At the HSE06 level, magnesium germanium nitride (MgGeN₂) (space group P3m1) shows a computed smallest direct gap of 1.362 eV. Experimentally, MgGeN2 (Pna21) has a band gap of 4.28 eV (film, optical transmittance).
At the HSE06@PBE level, a freestanding sheet of tungsten disulfide (WS₂) (space group P6₃/mmc) (N = 3 layers) shows a computed smallest direct gap of 2.389 eV. As measured, bulk WS2 (P63/mmc) has a smallest direct gap of 2.0 eV (300 K, A exciton transition energy, exciton binding not added).
According to HSE06, a (0 0 1)-oriented surface of chlorargyrite (silver chloride) (11.2 Å thin film) has a computed smallest direct gap of 3.806 eV. In experiments on bulk AgCl (Fm-3m), the smallest direct gap is 5.15 eV.
At the PBEsol+D3 level, wurtzite indium arsenide(101̄0) surface (3.7 Å thin film) shows a computed smallest direct gap of 1.598 eV. In experiments on InAs (wurtzite, P63mc), the band gap is 0.44 eV (nanostructure, 300 K, polarized photocurrent spectroscopy).
At the HSE06@PBE level, a sheet of BaPbSn2F8 (space group C2/m) (1 layer) shows a computed smallest direct gap of 5.612 eV.
According to r²SCAN, a (110) slab of indium antimonide (InSb) (~11 Å thick, outermost Sb replaced by P) has a computed smallest direct gap of 0.609 eV.
According to HSE06, ClCuGaP (space group R3m) has a computed smallest direct gap of 2.551 eV.
According to LDA, As₄In₅Sb(112̄0) surface (space group R3m) (6.6 Å thin film) has a computed smallest direct gap of 0.547 eV.
At the HSE06 level, Sb₂Se₂Te (space group R3̄m) shows a computed smallest direct gap of 0.397 eV.
At the HSE03 level, the (11-20) surface of Hg2SeTe (space group R3m) (9.1 Å film) shows a computed smallest direct gap of 1.125 eV.
According to HSE06, AlBN₂(112̄0) surface (space group P3m1) (4.3 Å thin film) has a computed smallest direct gap of 3.183 eV.
According to HSE03, a (1 0 0)-oriented surface of zirconium titanate (ZrTiO₄) (space group I4̄m2) (7.8 Å thin film) has a computed smallest direct gap of 4.614 eV. Measurements on bulk ZrTiO4 (alloy, Pbcn) find a band gap of 3.65 eV (diffuse reflectance at room temperature).
At the HSE06@PBE level, a (0001)-oriented surface of yttria (Y₂O₃) (space group R3̄c) (10.1 Å thin film) shows a computed smallest direct gap of 3.933 eV. Measurements on bulk Y2O3 (Ia-3) find a band gap of 5.6 eV (approximate value).
At the HSE03 level, O₅TiW(1 0 0) surface (space group Pmn2₁) (7.6 Å thin film) shows a computed smallest direct gap of 3.582 eV.
At the PBE+rVV10L level, pyrite-type CdS2 (space group Pa-3) shows a computed smallest direct gap of 1.442 eV.
According to HSE06@PBE, AsGa₂P(0 1 0) surface (space group Cm) (17.6 Å thin film) has a computed smallest direct gap of 2.065 eV. As measured, GaP0.5As0.5 (alloy, F-43m) has a smallest direct gap of 2.04 eV (polycrystal, 1e+17 carriers per cm³, 300 K, electroreflectance).